First-principles data

[SCAN] Ag1 Au3 (space group P6₃/mmc), neutral missing gold atom, 24-atom cell: electronic density of states near the Fermi level (within about 0.4 eV) = 0.260 states/eV per atom
[LDA] spinel GeCu₂O₄ (space group I4₁/amd) (remark: not the ground state): largest local magnetic moment (spin contribution) = 0.587 μB [experimental value: ordered moment 0.89 μB (for Cu, 2 K, neutron powder diffraction)]
[HSE06] Hf4 N5 (space group I4/m), nitrogen-site phosphorus (4-fold site), 1 in 20: substitution energy = 2.22 eV
[r²SCAN] Cl4 Pa1(001) slab (space group I4₁/amd), 5.6 Å film: total magnetic moment per atom = 0.20 μ_B/atom
[PBEsol] Ba1 O4 W1 (space group P2₁/m): V/N = 14.5 Å^3/atom
[r2SCAN+rVV10] TiMo3S2Te6 (space group P3m1), As substituting for Te (site 1 of 6), 1 in 24: electronic density of states near the Fermi level (within about 0.4 eV) = 0.264 states/eV per atom
[HSE06] chalcopyrite ZnSnP2 (space group I-42d), Zr substituting for Sn, 1 in 8: calculated maximum bandgap in the neighbourhood of the Fermi energy = 1.702 eV, calculated energy gap between occupied and unoccupied states = 1.702 eV [experimental value: undoped ZnSnP2 (I-42d): band gap 1.45 eV (298 K)]
[BEEF-vdW] Au (space group Im-3m), Co substituting for Au, 1 in 32 (remark: doubtful): net spin magnetisation per cell = 1.438 μB
[optB88-vdW] Cd1 Pb2 S6 Sn3 (space group P1̄), neutral missing tin atom (5-fold site), 36-atom cell: calculated maximum bandgap in the neighbourhood of the Fermi energy = 0.288 eV, calculated energy gap between occupied and unoccupied states = 0.000 eV
[mBEEF] Au2 C1 Ti2 (space group R3̄m): electronic density of states near the Fermi level (within about 0.2 eV) = 0.427 states/eV per atom
[MGGAC] La4As2SbBi (space group P2/m) (remark: doubtful: the average over energy may be far from the value at the Fermi level itself, and can even change the other way): electronic density of states near the Fermi level (within about 0.4 eV) = 0.094 states/eV per atom
[HSE06] TiAg2Cu3Al4 (space group Cm), neutral B interstitial, 30-atom cell: electronic density of states near the Fermi level (within about 0.4 eV) = 0.332 states/eV per atom
[r²SCAN] Ca1 Co1 Ge2 Mn1(100) slab (space group I4̄m2), 7.9 Å film: electronic density of states near the Fermi level (within about 0.2 eV) = 0.544 states/eV per atom, DOS spin polarization near EF = -9.96 %, largest local magnetic moment (spin contribution) = 3.635 μB
[PBEsol] Ag2 Al1 Cu1 Sc4(112̄0) slab (space group R3̄m), 4.7 Å film: E_surf = 1.34 J m⁻²
[r2SCAN+rVV10] Br2 Cd1 F1 Tl1 (space group P2₁/m): cell length a = 7.947 angstrom, b = 4.054 angstrom, c-axis length = 8.784 angstrom, calculated density = 6.126 g cm⁻³, mean nearest-neighbor separation = 2.514 angstrom, lattice angle β of the conventional cell = 108.3 degrees
[HSE06] Cu1 Te4 Y5 (space group I4/m), copper-site gold, 1 in 4: substitution energy = -1.50 eV
[PET-OMAD-S+D3(BJ) (machine-learned potential)] Ag2 K1 Rb3 Sb2 (space group Pm), potassium-site strontium, 1 in 4: substitution energy = -0.46 eV
[optB86b-vdW] HfZrCGe (space group P-6m2), neutral Zr-on-Hf antisite, 32-atom cell: electronic density of states near the Fermi level (within about 0.4 eV) = 0.369 states/eV per atom
[HISS] Bi3 La7 N2 (space group I4/mmm), neutral missing lanthanum atom (site 3 of 3), 24-atom cell: electronic density of states near the Fermi level (within about 0.4 eV) = 0.544 states/eV per atom
[PBEsol] Fe (space group R3̄m): electronic density of states near the Fermi level (within about 0.2 eV) = 1.268 states/eV per atom, average Fermi velocity = 3.129 10⁵ m/s
[HSE06] Cd1 Pb2 Te3(001) slab (space group Immm), 6.6 Å film: calculated Eg (direct) = 0.406 eV
[r²SCAN] Mo3 N6 Ti1 Zr2 (space group P312), neutral missing zirconium atom (site 2 of 2), 36-atom cell: average outward movement of the atoms coordinating the defect site = 0.041 angstrom, max. displacement of host atoms = 0.205 angstrom
[PET-OMat-S (machine-learned potential)] Ni4 Sn6 Y1 (space group I4̄2m): G_VRH = 32.66 GPa, polycrystalline Young's modulus (Hill) = 86.55 GPa, C11 = 133.2 GPa, C12 = 57.33 GPa, C13 = 49.44 GPa, C33 = 165.3 GPa
[PET-OMAD-S (machine-learned potential)] Ge2 Ta1 V2 (space group P4/mbm): V/N = 14.5 Å^3/atom